Simulation summary

Formula  Symmetry  Theory  Formation enthalpy [eV per atom]  lab value
Li3CrH2O2  I4/mmm, #139  PBE0  -1.41  -
K3Fe2Br2Cl7  C2/m, #12  r2SCAN+U+rVV10  -1.50  -
Nb2O2F3  C2/c, #15  GGA-PBE  -2.75  -
Mn4AsBr5  C2/m  r2SCAN+U+rVV10  -0.98  -
LiAsSe  P2/c, #13  r²SCAN  -0.72  -
Rb2Mn2(TeO3)3  R3m, #160  r2SCAN+U  -1.61  -
La2AsTe  I41/amd, #141  r²SCAN  -1.86  -
BS  R-3m  r2SCAN+rVV10  -0.48  -
Fe3Al2Ge3  P-1, #2  r²SCAN  -0.03  -
GeO2  Cmcm, #63  HSE  -1.51  GeO2 (phase not stated): formation enthalpy -536.8 kJ/mol (298 K)
Pr4Mn3GeO12  P21, #4  r2SCAN+U  -2.93  -
Mo3B2S9  P-62m, #189  r2SCAN+rVV10  -0.78  -
SmRhGe  Pnma, #62  GGA-PBE  -0.92  -
Pd5InAs  P4/mmm, #123  r²SCAN  -0.53  -
Na4Fe2ZnAs4  I-42m, #121  r2SCAN+rVV10  -0.38  -
Co2NiPt  P42/mmc, #131  r²SCAN  -0.10  -
HfWI7  Cm  r2SCAN+rVV10  -0.61  -
NaCrP2S6  C2/c, #15  r2SCAN+rVV10  -0.69  -
CsHgInF6  Pmmm, #47  r2SCAN+rVV10  -2.46  -
CaIrO3-type NaMgF3  -  r2SCAN+rVV10  -3.52  NaMgF3 (Pnma): formation enthalpy -1716 kJ/mol, or -3.557 eV/atom (298 K)
anti-K2NiF4-type Sr4Sb2O  -  GGA-PBE  -1.58  -
MoAl5  R-3c, #167  GGA-PBE  -0.23  -
bcc Fe  Im-3m, #229  r²SCAN  0.00  -
LiCrVO3  C2, #5  r2SCAN+U  -2.31  -